DFT results

* Ruddlesden-Popper Ba2SnO4 (space group I4/mmm), +1.6% uniaxial strain along [001]: WC electron effective mass 0.38 m0
* rock-salt NaBr (space group Fm-3m), biaxial ε<sub>∥</sub> = -0.5%, (110) plane: GGA-PBEsol electron effective mass 0.31 m0
* 2H-SnS<sub>2</sub> (space group P-3m1), under biaxial strain of -1.5% in the (0001) plane, other dimensions fixed: PBE+D3 electron effective mass 0.41 m0
* ordered Cd<sub>0.5</sub>Zn<sub>0.5</sub>S (space group P3m1): GGA-PBEsol electron effective mass 0.14 m0
* 2H-ZnS: vdW-DF electron effective mass 0.17 m0 [expt.: electron mass = 0.28 m_e (experimental value quoted from Madelung's 1992 compilation)]
* carobbiite (KF): r2SCAN+rVV10 electron effective mass 0.54 m0
* rutile SnO<sub>2</sub> (space group P4<sub>2</sub>/mnm): DFT-LDA electron effective mass 0.19 m0 [expt.: electron mass = 0.3 m_e (density-of-states)]
* ordered Sc<sub>0.5</sub>Al<sub>0.5</sub>N (space group P3m1): DFT-LDA (remark: doubtful) electron effective mass 0.79 m0
* rhombohedral GeTe, under biaxial strain of +2% in the (0001) plane, other dimensions fixed: GGA-PBE electron effective mass 0.29 m0
* zinc-blende CdTe (space group F-43m): PW91 electron effective mass 0.06 m0 [expt.: electron mass = 0.096 m_e]
* cubic Na<sub>2</sub>S, at 4 GPa: GGA-PBEsol electron effective mass 0.29 m0
* ZnSiN2 (space group P3m1), at 3 GPa: DFT-LDA electron effective mass 0.27 m0
* 3C-SiC (space group F-43m), ε = +2% along [110], all other strain components zero: PBE+D3 (remark: doubtful) electron effective mass 0.30 m0 [expt.: unstrained SiC (zincblende, F-43m): electron mass = 0.31 m_e]
* CdZn<sub>2</sub>Se<sub>2</sub>Te (space group P3m1): PBE+D3(BJ) electron effective mass 0.08 m0
* Al<sub>6</sub>PN<sub>5</sub> (space group P31m): GGA-PBEsol electron effective mass 0.29 m0
* rock-salt CaS (space group Fm-3m): GLLB-SC electron effective mass 0.43 m0
* wurtzite ZnO (space group P6<sub>3</sub>mc): WC electron effective mass 0.13 m0 [expt.: electron mass = 0.28 m_e (density-of-states)]
* cooperite (PtS): DFT-LDA electron effective mass 1.08 m0
* Mg<sub>4</sub>H<sub>5</sub>F<sub>3</sub> (space group Imm2): GGA-PBE electron effective mass 0.53 m0
* GaB<sub>2</sub>N<sub>2</sub>P (space group I-4m2), biaxial ε<sub>∥</sub> = +1.2%, (001) plane: GGA-PBEsol electron effective mass 0.41 m0
* w-BN (space group P63mc), +0.8% biaxial strain in the (11-20) plane: PBE+D2 electron effective mass 0.42 m0
* cubic CsGeBr3 (space group Pm-3m): LDA (VWN) electron effective mass 0.08 m0
* wurtzite BP, at 2 GPa: PBE+D3(BJ) electron effective mass 0.34 m0 [expt.: BP (zincblende, F-43m) at ambient pressure: electron mass = 0.67 m_e (300 K)]
* LiF (space group Fm-3m), biaxial ε<sub>∥</sub> = +0.5%, (111) plane: GGA-PBEsol (remark: doubtful) electron effective mass 1.09 m0
* δ-HAlO<sub>2</sub> (space group Pmn2<sub>1</sub>), under biaxial strain of +3% in the (001) plane, other dimensions fixed: r2SCAN+rVV10 electron effective mass 0.38 m0
* AlSb (space group F-43m), +0.75% uniaxial strain parallel to [111]: PBE+D3(BJ) electron effective mass 0.33 m0 [expt.: unstrained AlSb (zincblende, F-43m): electron mass = 0.39 m_e]
* GaAl<sub>3</sub>Sb<sub>2</sub>As<sub>2</sub> (space group P-4m2): GGA-PBEsol electron effective mass 0.08 m0
* Sr<sub>2</sub>ZnN<sub>2</sub> (space group I4/mmm): r²SCAN electron effective mass 0.36 m0
* Cs<sub>2</sub>AgSbCl<sub>6</sub> double perovskite, at 4 GPa: r²SCAN electron effective mass 0.36 m0
* hexagonal Li3P (space group P63/mmc), +2% biaxial strain in the (11-20) plane: GGA-PBE electron effective mass 0.30 m0
* cubic CaF<sub>2</sub>, under biaxial strain of +2% in the (111) plane, other dimensions fixed: PBE+D3 electron effective mass 0.55 m0
* B3 AlAs, at 0.5 GPa: revPBE electron effective mass 0.32 m0 [expt.: AlAs (zinc blende, F-43m) at ambient pressure: electron mass = 0.71 m_e (density-of-states)]